DFT results

Rb2LaAgI6 [P-3m1], on the lattice of Cs2LaAgI6 by DFT (PBEsol) -> calculated smallest direct gap 2.352 eV
trigonal CdZnS2 [P3m1] by DFT (r2SCAN) -> calculated smallest direct gap 1.874 eV
Ga3AlAs4 [P-4m2] by DFT (r2SCAN) -> calculated smallest direct gap 1.286 eV [measured: Ga0.75Al0.25As (alloy, F-43m): band gap 1.81 eV (film, 300 K, direct, reflectivity)]
tetragonal CsCdP [P4/nmm] by mBJ -> calculated smallest direct gap 1.279 eV
orthorhombic SrTiSi2O7 [Cmcm] by evGW0@r²SCAN -> calculated smallest direct gap 7.689 eV
orthorhombic InGa3PSb3 [Pmm2], on the lattice of InAl3PSb3 by hybrid DFT (HSE06) -> calculated smallest direct gap 0.522 eV
monoclinic CdMg3S2Te2 [Pm], +1.5% biaxial strain in the (001) plane by hybrid DFT (HSE06) -> calculated smallest direct gap 1.907 eV
tetragonal B5N4As [I-4], on the lattice of B5N4P by DFT (LDA) -> calculated smallest direct gap 3.458 eV
rhombohedral KYSSe [R3m] by hybrid DFT (HSE06) -> calculated smallest direct gap 3.796 eV
trigonal Mg2Zn2SSe3 [P3m1] by hybrid DFT (HSE06) -> calculated smallest direct gap 2.697 eV
tetragonal Rb2MgH4 [I4/mmm], on the lattice of Cs2MgH4 by evGW@r²SCAN -> calculated smallest direct gap 6.610 eV
tetragonal AgCdPO4 [I-4] by hybrid DFT (HSE06) -> calculated smallest direct gap 3.595 eV
AuAlSe2 [P42/m], on the lattice of AgAlSe2 by hybrid DFT (HSE06) -> calculated smallest direct gap 4.079 eV
trigonal Ba3SrTa2O9 [P-3m1], +2.4% biaxial strain in the (10-10) plane, other dimensions held by HISS -> calculated smallest direct gap 5.836 eV, energy relative to the unstrained cell 12.48 meV/atom, mean in-plane stress, positive in tension 5.058 GPa
Zn2Ga3AlO8 [R-3m], -1.5% biaxial strain in the (0001) plane by DFT (PBEsol) -> calculated smallest direct gap 3.043 eV
cubic KTO [Pm-3m], started as Pm-3m by DSH -> calculated smallest direct gap 5.074 eV [measured: smallest direct gap 4.15 eV (295 K, spectroscopic ellipsometry)]
zinc-blende CdTe [F-43m], +0.75% shear strain between [110] and [001] by DFT (PBEsol) -> calculated smallest direct gap 0.603 eV [measured: unstrained CdTe (sphalerite, F-43m): band gap 1.5 eV (at Γ)]
Rb2ZrCl2Br4 [C2/m], on the lattice of Rb2TiCl2Br4 by HISS -> calculated smallest direct gap 4.478 eV
monoclinic Mg2Cd2Hg2TeS5 [C2], +3% uniaxial strain along [010] by EV93 -> calculated smallest direct gap 1.251 eV
cubic MgCd3Se4 [P-43m], on the lattice of MgCd3S4 by AM05 -> calculated smallest direct gap 1.406 eV
monoclinic In4Al3P6Sb [Cm], +3% shear strain between [001] and [010] by hybrid DFT (HSE06) -> calculated smallest direct gap 1.767 eV, energy relative to the unstrained cell 3.230 meV/atom, shear stress 1.413 GPa
tetragonal Zn2GeSiN4 [I-4], -2% biaxial strain in the (001) plane by DD-RSH-CAM -> calculated smallest direct gap 4.786 eV
K2GeCl6 [I4/m], +3% shear strain between [100] and [001] by hybrid DFT (HSE06) -> calculated smallest direct gap 3.354 eV
tetragonal CuCd2GaTe4 [I-42m] by r²SCAN+D3(BJ)-ATM -> calculated smallest direct gap 0.812 eV
monoclinic AgSeO3 [P2_1/m], +1.5% biaxial strain in the (001) plane by hybrid DFT (HSE06) -> calculated smallest direct gap 2.434 eV, energy relative to the unstrained cell 2.101 meV/atom, mean in-plane stress, positive in tension 1.722 GPa
rhombohedral MgZnO2 [R-3m], +1.8% shear strain between [0001] and [11-20] by r²SCAN+rVV10 -> calculated smallest direct gap 3.637 eV [measured: MgZnO2 (alloy, P63mc): band gap 4.5 eV (film)]
CoI3 [R-3], at 3 GPa by DD-r²SCANH -> calculated smallest direct gap 1.592 eV
orthorhombic ScGa2AlN4 [Amm2], +0.75% uniaxial strain along [100] by evGW0@r²SCAN -> calculated smallest direct gap 4.202 eV
tetragonal copper(I) selenide [P4_32_12], on the lattice of Cu2S by r²SCAN50 -> calculated smallest direct gap 3.756 eV [measured: unstrained Cu2Se (fluorite, Fm-3m): band gap 1.2 eV (300 K, direct, uncertain)]
tetragonal Cd4MgS5 [I-4m2] by MS1 -> calculated smallest direct gap 1.931 eV
GaBrI2 [P-1], at 2 GPa by rVV10 -> calculated smallest direct gap 1.435 eV
orthorhombic Sr2CdO3 [Immm] by hybrid DFT (HSE06) -> calculated smallest direct gap 3.528 eV